Computed values

Ta3CoB4 (space group C2/m) / r²SCAN / volume 10.3 Å³ per atom
tetragonal LiGaAl2As2Se2 (space group P-4m2) / r²SCAN / volume 22.9 Å³ per atom
1T-CrTe2 (space group P-3m1) / r2SCAN+rVV10 / volume 26.0 Å³ per atom
PtS-type PtO / r²SCAN / volume 12.9 Å³ per atom [lab value: volume 12.34 Å³/atom (diffraction)]
Ba2CuZrN3 (space group P4/nmm) / r2SCAN+rVV10 / volume 19.0 Å³ per atom
D03 Fe3Ge / r²SCAN / volume 11.9 Å³ per atom [lab value: Fe3Ge (P63/mmc): volume 12.21 Å³/atom (diffraction)]
orthorhombic Mo5N4 (space group Pnma), nonmagnetic calculation / r²SCAN / volume 10.7 Å³ per atom
orthorhombic BiSnCl5 (space group Pca21) / r2SCAN+rVV10 / volume 26.5 Å³ per atom
rhombohedral AlMo4N5 (space group R3m) / r²SCAN / volume 10.2 Å³ per atom
monoclinic FeNb2O7 (space group C2/c) / r2SCAN+U+rVV10 / volume 11.3 Å³ per atom
monoclinic Cu2Al2O5 (space group C2/c) / r²SCAN / volume 9.8 Å³ per atom
tetragonal NbFe2Rh3 (space group P4mm) / r²SCAN / volume 13.7 Å³ per atom